When Mg0.25Zn0.75O (alloy, wurtzite, P63mc) is measured, the band gap is 3.8 eV (film, 300 K, optical absorption). MgZn3O4 in P21/m was studied in EV93, where its computed min. direct gap equals 1.913 eV. Within PBEsol, Ta6W5Al in Immm is found to have a computed band gap of 0.00 eV. Within r2SCAN, Ir2Pt in P-3m1 is found to have a mean atomic volume of 14.6 A^3/atom. Pt4Au8GaSn11 in C2 was studied in r2SCAN, where its near-Fermi-level density of states (DOS, window half-width ≈ 0.4 eV) equals 0.362 states/eV per atom.